DFT results

1. wurtzite-stannite copper zinc silicon sulfide: r2SCAN high-frequency dielectric constant 6.70, ionic contribution to the dielectric constant 2.10, index of refraction 2.59, Δn 0.095, reflectivity below the band gap 0.196, clamped-ion polarisability 22.4 Å³ per formula unit
2. Mg$_2$MnSbO$_6$ (P1): r2SCAN+U and HSE06 high-frequency dielectric constant 3.98, ionic contribution to the dielectric constant 7.51, index of refraction 1.99, Δn 0.135, reflectivity below the band gap 0.110, clamped-ion polarisability 12.6 Å³ per formula unit
3. magnesium cyanamide (R$\bar{3}$m): HSE06 high-frequency dielectric constant 3.20, index of refraction 1.79, Δn 0.509, reflectivity below the band gap 0.080, clamped-ion polarisability 4.39 Å³ per formula unit
4. Pr4NS3Cl3 (P63mc): HSE06 high-frequency dielectric constant 5.06, index of refraction 2.25, Δn 0.091, reflectivity below the band gap 0.148, clamped-ion polarisability 36.5 Å³ per formula unit
5. MgCdO$_2$ (Pmmn): r2SCAN high-frequency dielectric constant 4.24, ionic contribution to the dielectric constant 14.8, index of refraction 2.06, Δn 0.099, reflectivity below the band gap 0.120, clamped-ion polarisability 5.58 Å³ per formula unit
6. Tm(SeO$_3$)Cl (Pnma): r2SCAN high-frequency dielectric constant 3.21, ionic contribution to the dielectric constant 5.05, index of refraction 1.79, Δn 0.095, reflectivity below the band gap 0.080, clamped-ion polarisability 10.8 Å³ per formula unit
7. vanadium dioxide (P$\bar{1}$): HSE06 high-frequency dielectric constant 5.68, index of refraction 2.38, Δn 0.335, reflectivity below the band gap 0.167, clamped-ion polarisability 4.87 Å³ per formula unit [experimental value: VO2 (P21/c): electronic permittivity 9.7, refractive index 2.59]
8. inverse spinel CuGa2O4 (Imma): r2SCAN and HSE06 high-frequency dielectric constant 3.98, ionic contribution to the dielectric constant 6.38, index of refraction 1.99, Δn 0.077, reflectivity below the band gap 0.110, clamped-ion polarisability 8.50 Å³ per formula unit
9. Ag$_2$BiScS$_4$ (P2/m): r2SCAN high-frequency dielectric constant 11.0, ionic contribution to the dielectric constant 47.9, index of refraction 3.32, Δn 0.443, reflectivity below the band gap 0.289, clamped-ion polarisability 30.8 Å³ per formula unit
10. CaLu$_2$O$_4$ (Fd$\bar{3}$m): HSE06 high-frequency dielectric constant 3.34, index of refraction 1.83, Δn 0.000, reflectivity below the band gap 0.086, clamped-ion polarisability 11.0 Å³ per formula unit
11. Ba(C2H2O4)(C2O4)·2H2O (C2/c): r2SCAN and r2SCAN+rVV10 high-frequency dielectric constant 2.56, ionic contribution to the dielectric constant 4.52, index of refraction 1.60, Δn 0.076, reflectivity below the band gap 0.053, clamped-ion polarisability 17.1 Å³ per formula unit
12. Ba$_2$NBr (R$\bar{3}$m): HSE06 high-frequency dielectric constant 4.68, index of refraction 2.16, Δn 0.088, reflectivity below the band gap 0.135, clamped-ion polarisability 15.1 Å³ per formula unit
13. chalcopyrite magnesium silicon nitride: HSE06 high-frequency dielectric constant 4.08, index of refraction 2.02, Δn 0.060, reflectivity below the band gap 0.114, clamped-ion polarisability 5.11 Å³ per formula unit
14. antimony telluride (P$\bar{3}$m1): r2SCAN and r2SCAN+rVV10 high-frequency dielectric constant 29.4, ionic contribution to the dielectric constant 67.7, index of refraction 5.42, Δn 1.737, reflectivity below the band gap 0.474, clamped-ion polarisability 36.0 Å³ per formula unit [experimental value: Sb2Te3 (R-3m): electronic permittivity 51 (in the basal plane); Sb2Te3 (trigonal, R-3m): refractive index 9]
15. BaIn2O4 (Pnma): HSE06 high-frequency dielectric constant 4.20, index of refraction 2.05, Δn 0.052, reflectivity below the band gap 0.119, clamped-ion polarisability 12.3 Å³ per formula unit
16. potassium tetrafluoroberyllate (Pnma): r2SCAN high-frequency dielectric constant 1.93, ionic contribution to the dielectric constant 4.75, index of refraction 1.39, Δn 0.007, reflectivity below the band gap 0.026, clamped-ion polarisability 5.64 Å³ per formula unit
17. SrCaMg2F8 (I-4): HSE06 high-frequency dielectric constant 2.01, index of refraction 1.42, Δn 0.004, reflectivity below the band gap 0.030, clamped-ion polarisability 9.59 Å³ per formula unit
18. MgFe(CO$_3$)$_2$ (P$\bar{1}$): r2SCAN+U and HSE06 high-frequency dielectric constant 2.90, ionic contribution to the dielectric constant 4.14, index of refraction 1.70, Δn 0.210, reflectivity below the band gap 0.068, clamped-ion polarisability 8.82 Å³ per formula unit
19. wolframite-type magnesium tungstate: r2SCAN high-frequency dielectric constant 4.10, ionic contribution to the dielectric constant 9.23, index of refraction 2.03, Δn 0.211, reflectivity below the band gap 0.115, clamped-ion polarisability 7.96 Å³ per formula unit [experimental value: refractive index 2.2027 (at 633 nm, greatest principal value, prism coupler)]
20. NdAlH6 (R-3m): HSE06 high-frequency dielectric constant 5.80, index of refraction 2.41, Δn 0.027, reflectivity below the band gap 0.171, clamped-ion polarisability 10.8 Å³ per formula unit
21. Mg$_2$PdO$_4$ (Cmmm): HSE06 high-frequency dielectric constant 4.43, index of refraction 2.10, Δn 0.650, reflectivity below the band gap 0.127, clamped-ion polarisability 9.65 Å³ per formula unit
22. cobalt antimony sulfide (P2$_1$3): r2SCAN high-frequency dielectric constant 20.7, ionic contribution to the dielectric constant 5.97, index of refraction 4.55, Δn 0.000, reflectivity below the band gap 0.409, clamped-ion polarisability 10.3 Å³ per formula unit
23. pyrite-type MgSe2 (Pa-3): r2SCAN high-frequency dielectric constant 6.44, ionic contribution to the dielectric constant 3.67, index of refraction 2.54, Δn 0.000, reflectivity below the band gap 0.189, clamped-ion polarisability 10.4 Å³ per formula unit
24. chlorspodiosite (Ca$_2$(PO$_4$)Cl): r2SCAN high-frequency dielectric constant 2.86, ionic contribution to the dielectric constant 5.78, index of refraction 1.69, Δn 0.019, reflectivity below the band gap 0.066, clamped-ion polarisability 10.6 Å³ per formula unit [experimental value: refractive index 1.67 (at 589 nm, greatest principal value)]
25. AgC$_2$O$_2$ (P2$_1$/c): HSE06 high-frequency dielectric constant 3.90, index of refraction 1.98, Δn 0.327, reflectivity below the band gap 0.107, clamped-ion polarisability 6.92 Å³ per formula unit
26. CaNiF$_5$ (C2/c): HSE06 high-frequency dielectric constant 2.38, index of refraction 1.54, Δn 0.052, reflectivity below the band gap 0.046, clamped-ion polarisability 7.19 Å³ per formula unit
27. Cu$_2$B$_2$Se$_3$S (C2): r2SCAN high-frequency dielectric constant 8.61, ionic contribution to the dielectric constant 1.14, index of refraction 2.93, Δn 0.077, reflectivity below the band gap 0.242, clamped-ion polarisability 22.1 Å³ per formula unit
28. tantalum pentoxide (Cmcm): HSE06 high-frequency dielectric constant 3.84, index of refraction 1.96, Δn 0.034, reflectivity below the band gap 0.105, clamped-ion polarisability 11.4 Å³ per formula unit [experimental value: Ta2O5 (phase not stated): electronic permittivity 4.84 (refractive index squared), refractive index 2.24 (single crystal, at 514.5 nm)]
29. Sr2BiV3O11 (P-1): r2SCAN high-frequency dielectric constant 4.07, ionic contribution to the dielectric constant 13.0, index of refraction 2.02, Δn 0.072, reflectivity below the band gap 0.114, clamped-ion polarisability 29.7 Å³ per formula unit
30. SiOF$_2$ (Pbcm): r2SCAN and r2SCAN+rVV10 high-frequency dielectric constant 1.98, ionic contribution to the dielectric constant 1.34, index of refraction 1.41, Δn 0.057, reflectivity below the band gap 0.029, clamped-ion polarisability 3.05 Å³ per formula unit
31. BaSbO(BO$_3$) (Pnma): r2SCAN high-frequency dielectric constant 3.62, index of refraction 1.90, Δn 0.232, reflectivity below the band gap 0.097, clamped-ion polarisability 12.0 Å³ per formula unit, highest polar LO phonon frequency 1367 cm⁻¹
32. NbN$_2$F$_5$ (Imm2): r2SCAN and r2SCAN+rVV10 high-frequency dielectric constant 2.08, ionic contribution to the dielectric constant 1.51, index of refraction 1.44, Δn 0.058, reflectivity below the band gap 0.033, clamped-ion polarisability 8.10 Å³ per formula unit